DFT results

GGA-PBEsol run on CaNi₂Pd₂Pb₆ in Amm2, #38 (remark: without LO-TO splitting) finished: top zone-centre optical mode = 153 cm⁻¹
vdW-DF3-opt1 run on CS₂ in P4₂/mnm, #136, at 2 GPa (remark: without LO-TO splitting) finished: top zone-centre optical mode = 1495 cm⁻¹; vs observed: CS2 (Cmce) at ambient pressure: highest zone-centre phonon 1530 cm⁻¹ (ATR infrared)
r²SCAN run on NiWO₄ in P2/c, #13, 90° spiral spin structure finished: maximum local spin moment = 1.637 Bohr magnetons, magnetic energy difference E − E(FM start) = -5.217 meV per Ni atom; vs observed: NiWO4 (P2/c): ordered moment 2.25 μB (single crystal, for Ni, single-crystal neutron diffraction)
DD-r2SCANH+SOC run on Mg₂Zn₃S₂Se₃ in Imm2, #44, (010) biaxial strain, ε_∥ = +2%, ε_⊥ = 0 finished: calculated minimum vertical band gap = 3.335 eV
GGA-PBEsol run on NiGaF₅ in Immm, #71 finished: maximum local spin moment = 1.724 Bohr magnetons
LDA run on ZrSn₂Te₆ in P-3m1, #164 finished: DOS near E_F (about ±0.2 eV) = 0.411 states/eV per atom
PET-OMat-S (machine-learned potential) run on KInBiH in P3m1, #156 finished: heat of formation = -0.21 eV atom⁻¹
GGA-PBEsol run on PbMgS₂ in P3m1, #156 finished: direction-averaged hole mass m_h (harmonic mean) = 0.627 m0
r2SCAN+D3(BJ) run on ScO₂ in C2/m, #12 finished: average volume per atom = 10.4 Å3/atom
GGA-PBEsol run on MoMn3Se4 in P-43m (remark: doubtful) finished: average volume per atom = 20.8 Å3/atom
MACE-MPA-0 (machine-learned potential) run on Ba3TaTi2O9 in P-3m1 finished: bulk modulus K = 156 GPa
LDA run on L12 FePt₃ in Pm-3m, #221 (remark: not the ground state) finished: magnetic moment per atom = 1.04 μB per atom; vs observed: FePt3 (disordered fcc, Fm-3m): saturation moment per atom 1 μB (disordered by cold working, low temperature)
r²SCAN run on Sn₆GeSi₅ in P3m1, #156, +0.75% biaxial strain parallel to (11-20) finished: average volume per atom = 27.7 Å3/atom
LDA run on Al₆NPAs₄ in Pm, #6 finished: heat of formation = -0.58 eV atom⁻¹
HSE run on Pd₂Li₁₃ in P-1, #2 finished: calculated band gap E_g = 0.00 eV
LDA run on Zr5Mn3 in P4/mmm finished: heat of formation = -0.04 eV atom⁻¹
GGA-PBEsol run on LaYScAlO₆ in R3, #146, -0.8% biaxial strain parallel to (0001) finished: lowest Γ-point phonon frequency excluding acoustic modes (imaginary reported as negative) = 113.7 cm⁻¹, mean high-frequency relative permittivity = 4.714, static refractive index n(0) averaged over directions = 2.171, optical birefringence (extraordinary minus ordinary) = -0.090
r2SCAN+D3(BJ) run on C₉H₇As₃ in P-1, #2, at 4 GPa (remark: without LO-TO splitting) finished: top zone-centre optical mode = 3234 cm⁻¹
HSE run on CrPt₁₂Zn₃ in P4/mmm, #123, -1% biaxial strain parallel to (001) finished: average volume per atom = 14.6 Å3/atom
revTPSS run on Pd3Sn in P63/mmc finished: average volume per atom = 15.6 Å3/atom; vs observed: Pd3Sn (Pm-3m): volume 15.71 Å³/atom (diffraction)
r2SCAN+D3(BJ) run on Mo₂ReSSe₅ in Cm, #8, at 2 GPa finished: distance from selenium to the furthest atom in its first coordination sphere = 2.534 Å, relative volume change = -3.797 %
CHGNet 0.3.0 (machine-learned potential) run on VIn₂AlO₆ in R3, #146 finished: Hill-averaged shear modulus G_H = 53.88 GPa, Young's modulus (Voigt–Reuss–Hill average) = 144.4 GPa, elastic constant C11 = 258.6 GPa, elastic constant C12 = 140.9 GPa, elastic constant C13 = 105.1 GPa, elastic constant C33 = 177.5 GPa
MACE-MPA-0 (machine-learned potential) run on Sc2InGaO6 in R3, R3 order with 33% unlike pairs finished: average volume per atom = 12.6 Å3/atom
GGA-PBEsol run on ordered GaAs₀.₄Sb₀.₆ in R3m, #160, (0001) biaxial strain, ε_∥ = +1.5%, ε_⊥ = 0 finished: DOS near E_F (about ±0.2 eV) = 0.044 states/eV per atom, E(ε) − E(0) = 4.642 meV/atom, average in-plane stress (σ_xx + σ_yy)/2 (tensile > 0) = 1.956 GPa
vdW-DF-cx run on wurtzite InP in P6₃mc, #186, +0.75% [0001]/[1-100] shear strain finished: direction-averaged hole mass m_h (harmonic mean) = 0.128 m0, E(ε) − E(0) = 0.111 meV/atom, shearing stress (τ) = 0.180 GPa; vs observed: InP (P63mc): hole mass 0.81 m_e (nanostructure, along c, magneto-photoluminescence up to 29 T)
HSE06@PBE run on ordered CdSe₀.₅Te₀.₅ in P3m1, #156 finished: calculated band gap E_g = 0.88 eV
r²SCAN run on Rh₃Mg₂In in P4/mmm, #123 finished: DOS near E_F (about ±0.2 eV) = 0.374 states/eV per atom, Hill-averaged shear modulus G_H = 73.62 GPa, Young's modulus (Voigt–Reuss–Hill average) = 188.0 GPa, elastic constant C11 = 217.3 GPa, elastic constant C12 = 102.0 GPa, elastic constant C13 = 101.1 GPa
evGW@r2SCAN run on chalcopyrite CuGaS₂, uniaxial strain ε = +1.5% along [100] finished: calculated band gap E_g = 2.06 eV; vs observed: unstrained CuGaS2 (chalcopyrite, I-42d): band gap 2.43 eV (direct)
HSE06+D3 run on LaH₂Br in R-3m, #166, +1.5% [11-20]/[0001] shear strain finished: calculated minimum vertical band gap = 3.546 eV, E(ε) − E(0) = 0.060 meV/atom, shearing stress (τ) = 0.076 GPa
HSE run on ScPS₂Se₂ in P1, #1 finished: heat of formation = -0.88 eV atom⁻¹
AM05 run on MgRuNi₂C in P4/mmm, #123 finished: average volume per atom = 11.4 Å3/atom
MACE-MPA-0 (machine-learned potential) run on Y₆OsO₁₂ in R-3, #148 finished: lowest Γ-point phonon frequency excluding acoustic modes (imaginary reported as negative) = 102.7 cm⁻¹